Simulation summary

| Compound | Symmetry | Case | Functional | Result | experimental value |
|---|---|---|---|---|---|
| SbSe2 | No. 164 | - | r²SCAN+rVV10 | net spin moment 0.0 Bohr magnetons per atom | - |
| pure-silica chabazite (SiO2) | - | (0001)-oriented surface | r2SCAN meta-GGA | surface energy γ 0.7 J m⁻² | SiO2 (amorphous): mean surface energy 0.259 J/m² (296 K, surface in air, HF solution calorimetry) |
| AgF2 | No. 140 | - | HSE06 hybrid DFT | computed smallest direct band-gap energy Eg,dir 1.08 eV; computed band gap with SOC 0.93 eV | AgF2 (alpha-AgF2, Pbca): band gap 2.2 eV (ceramic, spectroscopic ellipsometry) |
| Ta3Ca2KO10 | No. 14 | - | r2SCAN meta-GGA | G-modulus 48 GPa; elastic modulus (E) 122 GPa | - |
| double perovskite MoCaSr2O6 | - | - | r²SCAN+rVV10 | volume 14 Å³/atom | volume 13.79 Å³/atom (diffraction) |
| Ti7F27 | P1 | (100) surface | r²SCAN+U+rVV10 | surface energy γ 0.2 J m⁻² | - |
| HfZr2CTe | Pnma | - | r2SCAN meta-GGA | volume 20 Å³/atom | - |
| orthorhombic WO2 | Pnma | - | r²SCAN+U | mass per unit volume 10.94 g/cm3 | WO2 (δ, P21/c): density 10.82 g/cm³ (theoretical (X-ray) density) |
| MgK2SiO4 | No. 29 | ion: Mn2+ | a hybrid's calculation of manganese's light (HSE06 ΔSCF on r²SCAN+U's structure, scaled to measurement) | Mn²⁺ emission energy 2.28 eV | - |
| Nb3BiAg3Na9O16 | No. 160 | - | HSE06 hybrid DFT | computed smallest direct band-gap energy Eg,dir 1.33 eV | - |
| Cu7S4(100) | No. 215 | - | the study of adsorption in HSE06+D4 (starting from r²SCAN's structures) | H* adsorption energy ΔE_ads (hybrid DFT, HSE06+D4) -0.54 eV | - |
| ordered Mg0.8Zn0.2S | No. 87 | - | a hybrid's calculation of manganese's light (HSE06 ΔSCF on r²SCAN+U's structure, scaled to measurement) | Mn²⁺ emission energy 1.76 eV | - |
| Ni4TbB | No. 191 | - | r2SCAN meta-GGA | crystal elongation from the Wulff construction 1; flatness of the crystal's equilibrium form 1.04; Wulff area ratio A_{hkl}/A_total for the dominant form 33 %; area-averaged γ of the equilibrium crystal shape (ECS) 2.15 J m⁻²; formation energy of a 5 nm nanoparticle -0.280 eV/atom; particle sphericity from the Wulff construction 0.98 | - |
| HgRbCs | No. 160 | - | vdW-DF-cx | net spin moment 0.0 Bohr magnetons per atom | - |
| Zr2B3Bi | No. 164 | - | r²SCAN+rVV10 | formation energy from the elements -0.9 eV/atom | - |
| Sn3NiLi7(0001) | No. 160 | - | RPBE | H adsorption energy (RPBE) -0.12 eV | - |